## C8H8Br2F2 [P21/c]
r2SCAN+rVV10 shifted to the HSE06 gap results
refractive index at long wavelengths: 1.68
electronic permittivity: 2.82
refractive index at 589 nm: 1.70
birefringence at long wavelengths: 0.066
birefringence at 589 nm: 0.072
Abbe number: 54

## Rb3Tb3ZrS8 [R-3m]
r2SCAN+rVV10 shifted to the HSE06 gap results
refractive index at long wavelengths: 2.21
electronic permittivity: 4.88
refractive index at 589 nm: 2.35
birefringence at long wavelengths: 0.146
birefringence at 589 nm: 0.197
onset of direct absorption at 1 per μm: 3.03 eV

## Li3Mn2O5 [P-1]
r2SCAN+U shifted to the HSE06 gap results
refractive index at long wavelengths: 2.16
electronic permittivity: 4.65
refractive index at 589 nm: 2.25
birefringence at long wavelengths: 0.194
birefringence at 589 nm: 0.217
Abbe number: 14

## C20H15BrO3S [P21]
r2SCAN+rVV10 shifted to the HSE06 gap results
refractive index at long wavelengths: 1.83
electronic permittivity: 3.35
refractive index at 589 nm: 1.89
birefringence at long wavelengths: 0.286
birefringence at 589 nm: 0.339
Abbe number: 18

## CsIn3Cl8 [P-3m1]
r2SCAN+rVV10 shifted to the HSE06 gap results
refractive index at long wavelengths: 1.65
electronic permittivity: 2.73
refractive index at 589 nm: 1.70
birefringence at long wavelengths: 0.057
birefringence at 589 nm: 0.071
Abbe number: 18

## MnFeNb4O12 [P21]
r2SCAN+U shifted to the HSE06 gap results
refractive index at long wavelengths: 2.31
electronic permittivity: 5.34
refractive index at 589 nm: 2.43
birefringence at long wavelengths: 0.104
birefringence at 589 nm: 0.136
onset of direct absorption at 1 per μm: 2.68 eV

## Cs3IO5 [Cmcm]
r2SCAN shifted to the HSE06 gap results
refractive index at long wavelengths: 1.73
electronic permittivity: 2.99
refractive index at 589 nm: 1.76
birefringence at long wavelengths: 0.032
birefringence at 589 nm: 0.036
Abbe number: 42

## LaBiO3 [P21/m]
r2SCAN shifted to the HSE06 gap results
refractive index at long wavelengths: 2.18
electronic permittivity: 4.73
refractive index at 589 nm: 2.25
birefringence at long wavelengths: 0.100
birefringence at 589 nm: 0.108
Abbe number: 23

## Fr2KAt3 [P-3m1]
r2SCAN+rVV10 shifted to the HSE06 gap results
refractive index at long wavelengths: 1.81
electronic permittivity: 3.27
refractive index at 589 nm: 1.86
birefringence at long wavelengths: 0.011
birefringence at 589 nm: 0.014
Abbe number: 20

## Nd2ThS5 [Pnma]
r2SCAN shifted to the HSE06 gap results
refractive index at long wavelengths: 2.66
electronic permittivity: 7.06
refractive index at 589 nm: 2.84
birefringence at long wavelengths: 0.039
birefringence at 589 nm: 0.052
onset of direct absorption at 1 per μm: 2.71 eV

## Na3Ca2US6 [C2/m]
r2SCAN shifted to the HSE06 gap results
refractive index at long wavelengths: 2.12
electronic permittivity: 4.50
refractive index at 589 nm: 2.21
birefringence at long wavelengths: 0.071
birefringence at 589 nm: 0.085
Abbe number: 16

## BaFe2(PO4)2 [P3121]
r2SCAN+U shifted to the HSE06 gap results
refractive index at long wavelengths: 1.64
electronic permittivity: 2.69
refractive index at 589 nm: 1.66
birefringence at long wavelengths: 0.010
birefringence at 589 nm: 0.011
Abbe number: 50

## CaVP2O7 [P-1]
r2SCAN+U shifted to the HSE06 gap results
refractive index at long wavelengths: 1.70
electronic permittivity: 2.88
refractive index at 589 nm: 1.71
birefringence at long wavelengths: 0.023
birefringence at 589 nm: 0.024
Abbe number: 65

## Cs2RbVBr6 [Fm-3m]
r2SCAN+U+rVV10 shifted to the HSE06 gap results
refractive index at long wavelengths: 1.75
electronic permittivity: 3.07
refractive index at 589 nm: 1.80
Abbe number: 21
onset of direct absorption at 1 per μm: 2.97 eV
calculated onset above band gap: 0.10 eV

## 84R-SiC [R3m]
r2SCAN shifted to the HSE06 gap results
refractive index at long wavelengths: 2.50
electronic permittivity: 6.24
refractive index at 589 nm: 2.57
birefringence at long wavelengths: 0.035
birefringence at 589 nm: 0.042
Abbe number: 31
experiment: SiC (3C (beta, cubic zinc blende), F-43m): electronic permittivity 6.49 (visible/NIR optical measurements); SiC (moissanite): refractive index 2.65 (single crystal, synthetic gemstone); SiC (phase not stated): size of the birefringence 0.043 (single crystal, at 589 nm)

## Na4Lu(CO3)3F [Cc]
r2SCAN shifted to the HSE06 gap results
refractive index at long wavelengths: 1.56
electronic permittivity: 2.44
refractive index at 589 nm: 1.57
birefringence at long wavelengths: 0.112
birefringence at 589 nm: 0.117
Abbe number: 65

## NaLiSeO4 [I-4]
r2SCAN shifted to the HSE06 gap results
refractive index at long wavelengths: 1.55
electronic permittivity: 2.40
refractive index at 589 nm: 1.56
birefringence at long wavelengths: 0.011
birefringence at 589 nm: 0.011
Abbe number: 56

## NiRuF6 [R-3]
r2SCAN+U shifted to the HSE06 gap results
refractive index at long wavelengths: 1.73
electronic permittivity: 2.99
refractive index at 589 nm: 1.77
birefringence at long wavelengths: 0.032
birefringence at 589 nm: 0.039
onset of direct absorption at 1 per μm: 2.50 eV

## C6H16GaNO [P21]
r2SCAN+rVV10 shifted to the HSE06 gap results
refractive index at long wavelengths: 1.58
electronic permittivity: 2.49
refractive index at 589 nm: 1.59
birefringence at long wavelengths: 0.039
birefringence at 589 nm: 0.042
Abbe number: 60

## Ta2O3(SO3)2 [P21/c]
r2SCAN shifted to the HSE06 gap results
refractive index at long wavelengths: 1.95
electronic permittivity: 3.80
refractive index at 589 nm: 2.00
birefringence at long wavelengths: 0.045
birefringence at 589 nm: 0.052
Abbe number: 24

## RbPu2Br7 [Cmmm]
r2SCAN+rVV10 shifted to the HSE06 gap results
refractive index at long wavelengths: 1.79
electronic permittivity: 3.21
refractive index at 589 nm: 1.83
birefringence at long wavelengths: 0.051
birefringence at 589 nm: 0.070
Abbe number: 23

## HfCl4 [C2/c]
r2SCAN+rVV10 shifted to the HSE06 gap results
refractive index at long wavelengths: 1.87
electronic permittivity: 3.50
refractive index at 589 nm: 1.91
birefringence at long wavelengths: 0.077
birefringence at 589 nm: 0.087
Abbe number: 30

## Li3VO4·8H2O [Pc]
r2SCAN+rVV10 shifted to the HSE06 gap results
refractive index at long wavelengths: 1.57
electronic permittivity: 2.45
refractive index at 589 nm: 1.59
birefringence at long wavelengths: 0.012
birefringence at 589 nm: 0.012
Abbe number: 40

## BaCaGaF7 [P2/c]
r2SCAN shifted to the HSE06 gap results
refractive index at long wavelengths: 1.49
electronic permittivity: 2.23
refractive index at 589 nm: 1.50
birefringence at long wavelengths: 0.010
birefringence at 589 nm: 0.011
Abbe number: 100